First-principles data

compound; symmetry; system; experiment; method; result
La₇Rh₅; No. 12; -; -; r2SCAN; "crystal density 7.49 g cm⁻³; ΔE vs. competing phases 36 meV atom⁻¹; cohesion energy 5.25 eV per atom; N(E_F) 0.65 per eV per atom"
AgCuHgS₄Si; No. 7; temperature: 300; -; Boltzmann equation in the hybrid HSE06; "mean phonon thermal conductivity at 300 K from Boltzmann transport with the HSE06 hybrid functional 0.93 W/(m K); lowest directional lattice thermal conductivity at 300 K from the Boltzmann transport equation with HSE06 0.81 W/(m K); max-to-min anisotropy ratio of the phonon thermal conductivity at 300 K from HSE06 BTE calculations 1.33; average phonon linewidth-to-frequency ratio at 300 K from the Boltzmann transport equation with HSE06 5.43 %; off-diagonal share of the lattice thermal conductivity at 300 K in an HSE06 BTE calculation 15.41 %"
BaSr; No. 65; -; -; r2SCAN; E_f -0.01 eV per atom
Al₂LaZn₉; No. 141; -; -; r2SCAN, with independent particles; "film extinction coefficient at 365 nm 3.98; film refractive index at 365 nm 1.68"
Au₄Li₂Th; No. 139; -; -; r2SCAN; E_f -0.68 eV per atom
ferroelectric LiNbO3; R3c; temperature: 300, mass of: Nb, mass: 180.9; -; Boltzmann equation in r2SCAN, with Nb's mass set to 180.9; "relative coherence contribution to the lattice thermal conductivity at 300 K (BTE, r2SCAN, one element's mass changed) 8.66 %; relative weight of four-phonon processes in the scattering of heat-conducting phonons at 300 K after changing the mass of one atomic species (r2SCAN Boltzmann transport) 7.5 %; phonon mean free path at 50% cumulative lattice thermal conductivity at 300 K (BTE, r2SCAN, one element's mass changed) 16.6 nm; lattice thermal conductivity along the a axis at 300 K from the Boltzmann transport equation in r2SCAN with the atomic mass of one element changed 4.27 W/(m K); r2SCAN lattice thermal conductivity κ_lat in the b direction at 300 K from the Boltzmann transport equation with one element's mass altered 4.27 W/(m K); lattice thermal conductivity along the c axis at 300 K (BTE, r2SCAN, one element's mass modified) 5.73 W/(m K)"
rock-salt STb; -; -; volume 20.98 Å³/atom (diffraction); r2SCAN; average volume per atom 21.2 Å^3/atom
Fe₅Ga₇Nd; No. 44; -; -; r2SCAN+DMFT at 600 K with a fixed double counting, paramagnetic, from the conductivity under 0.5 eV; plasma energy from the DMFT conductivity integrated up to 0.5 eV 3.76 eV
Ge₆Rh₇Zr₄; No. 229; -; -; r2SCAN; B_0 188 GPa
Ga₂MgZr₂; No. 127; (001) surface; -; r2SCAN; surface energy per unit area 1.98 J m-2
Be₂MgTe₃; No. 9; -; -; r2SCAN; "κ_ph,a (300 K, r2SCAN BTE) 15.81 W/(m K); BTE-calculated b-direction phonon thermal conductivity κ_ph at 300 K in r2SCAN 14.65 W/(m K); κ_L,c(300 K) from DFT (r2SCAN) + phonon BTE 15.47 W/(m K); phonon mean free path at which the normalized cumulative κ_L reaches 0.5 (BTE with r2SCAN, T = 300 K) 132.4 nm; average LTC at 300 K excluding isotope scattering, from r2SCAN Boltzmann transport calculations 17.28 W/(m K); fractional four-phonon contribution to the inverse lifetime of heat-carrying phonons at 300 K from Boltzmann transport theory at the r2SCAN level 9.5 %"
C40 CrSi₂; -; (0001) surface, treated as non-magnetic; -; r2SCAN; surface energy per unit area 2.00 J m-2
Cu₃Zn; No. 187; -; -; r2SCAN; "⟨ε_2^inter⟩ (λ = 800–2500 nm) 22.8; ⟨σ_abs⟩/V over the 700–1350 nm band for a small sphere in H₂O 2.5 μm² per μm³; ⟨σ_abs⟩/V over the 400–700 nm band for a small sphere in H₂O 20.4 μm² per μm³"
CuZn2BO4; I-42m; -; -; HSE06; magnetization M 0.00 Bohr magnetons per atom
Li₄Nb₃O₁₂Te; No. 1; -; -; r2SCAN; "r.m.s. velocity on the Fermi surface 2.93 10⁵ m/s; plasma frequency ω_p along a 1.78 eV; ω_p,b 1.82 eV; intraband plasma frequency for c-axis polarisation 1.58 eV"
Cd₃Ho₂Ni₂; No. 65; -; -; r2SCAN; "crystal density 9.23 g cm⁻³; ΔE vs. competing phases 17 meV atom⁻¹; N(E_F) 0.49 per eV per atom"
LaZn3As3; Pnma; -; -; perturbation theory (r2SCAN); ion-clamped dielectric constant passed to AMSET 15.3
As₃Ca₂PSi₂; No. 5; -; -; HSE06, on the structure from r2SCANh, of the electrons alone, at long wavelengths; "n (HSE06) 2.984; HSE06-calculated refractive-index anisotropy Δn 0.120"
Hf₂Ni; No. 140; -; -; r2SCAN; "modulus of rigidity 24 GPa; modulus of elasticity 68 GPa"
CuIn₂Sm; No. 139; (114) surface; -; r2SCAN; surface energy per unit area 1.05 J m-2
Ba4PdO6; R-3c; temperature: 900, bands: hse06, doping: 19; -; Boltzmann transport with scattering in proportion to the density of states (r2SCAN's bands fitted to HSE06's, with spin-orbit coupling); "S (n_e = 10¹⁹ cm⁻³, T = 900 K, τ⁻¹ ∝ DOS) -617 μV K⁻¹; Seebeck coefficient at 900 K and a hole concentration of 10¹⁹ cm⁻³ (scattering rate proportional to the DOS) 427 μV K⁻¹"
CsBrF6; R-3; -; volume 17.48 Å³/atom (diffraction); HSE06+D3; average volume per atom 18.1 Å^3/atom
CaGe₃O₁₃Sc₄; No. 173; -; -; r2SCAN; B_0 108 GPa
2H-CGe; -; -; -; r2SCAN+rVV10; "crystal density 5.94 g cm⁻³; cohesion energy 5.54 eV per atom"